PBEsol predicts that α-NaFeO2-type LiInSe₂ (on the lattice of LiGdSe2) has an average nearest-neighbor distance of 2.818 Å and an average of the 6 shortest interatomic distances from the In site of 2.803 Å.
PET-OMAD-S (machine-learned potential) gives ordered Cd₀.₅Hg₀.₅S₀.₅Se₀.₅ in R3m, no. 160 (+1.6% uniaxial strain along [0001]) a volume of 26.9 Å^3/atom.
optB88-vdW predicts that TaWSe4 in P-6m2 has a formation energy from the elements of -0.68 eV per atom.
PBEsol gives HfGeSi₄N₈ in Pm, no. 6 (-2.4% biaxial strain in the (001) plane) a longest Hf bond length in the first coordination shell of 2.024 Å and an εzz (z normal to the (001) plane) of 1.543 %.
LDA gives Zn2NCl in P3m1 (+2% biaxial strain in the (0001) plane, other dimensions held) a strain-induced change in total energy of 8.835 meV per atom and a ⟨σ∥⟩ (tension positive) of 4.284 GPa.
GFN1-xTB (tight binding) predicts that InN (indium nitride) in F4̄3m, no. 216 (-1.6% biaxial strain in the (001) plane) has a strain-induced change in total energy of 2.966 meV per atom and a ⟨σ∥⟩ (tension positive) of -1.718 GPa.
MACE-MPA-0 (machine-learned potential) predicts that 24R-SiC in R3m, no. 160 (+2% biaxial strain in the (0001) plane) has a strain-induced change in total energy of 14.68 meV per atom and a ⟨σ∥⟩ (tension positive) of 10.78 GPa.
LDA gives ordered Zr₀.₅Ti₀.₅Se₂ in I4̄m2, no. 119 (+1.5% biaxial strain in the (001) plane) a volume of 23.2 Å^3/atom. In the lab, unstrained Zr0.5Ti0.5Se2 (P2/m) shows a volume of 23.13 Å³/atom (diffraction).